Simulation summary

[DD-RSH-CAM] chalcopyrite cadmium silicon diarsenide: calculated bandgap energy = 1.27 eV; vs expt.: band gap 1.55 eV (chalcopyrite)
[r2SCAN+SOC] Ti2VGeSi5 (space group C2): calculated bandgap energy = 0.00 eV
[hybrid DFT (HSE06)] ordered Ga0.4Al0.6N (space group R3m): calculated bandgap energy = 4.20 eV; vs expt.: Ga0.4Al0.6N (alloy, P63mc): band gap 5.0 eV (film, 10 K, band-edge photoluminescence peak)
[hybrid DFT (HSE06)] AlVO4 (space group F-43m), +2% biaxial strain in the (001) plane: calculated bandgap energy = 4.93 eV
[hybrid DFT (HSE06)] lanthanum cobalt gallium antimonide (La2CoGaSb) (space group P4/mmm): calculated bandgap energy = 0.00 eV
[DFT (r2SCAN)] NbV2Ga3 intermetallic (space group C2/m): calculated bandgap energy = 0.00 eV
[HISS+SOC] YCuIn3 intermetallic (space group Fmm2): calculated bandgap energy = 0.00 eV
[hybrid DFT (HSE06)] BaCa2O6Se (space group R-3), (0001) plane strained biaxially by -1%: calculated bandgap energy = 4.73 eV
[DFT (PBEsol)] yttrium orthoniobate (space group I4_1/amd): calculated bandgap energy = 4.07 eV; vs expt.: YNbO4 (monoclinic fergusonite, C2/c): band gap 4.55 eV (powder, UV-vis diffuse reflectance)
[vdW-DF2] ordered IrAsTe0.75Se0.25 (space group R3): calculated bandgap energy = 0.43 eV
[PBEsol+SOC] TiRhSn intermetallic (space group P6_3/mmc): calculated bandgap energy = 0.00 eV
[M05] rock-salt SrO (space group Fm-3m), -2.4% uniaxial strain along [111]: calculated bandgap energy = 6.01 eV; vs expt.: unstrained SrO (Fm-3m): band gap 5.8 eV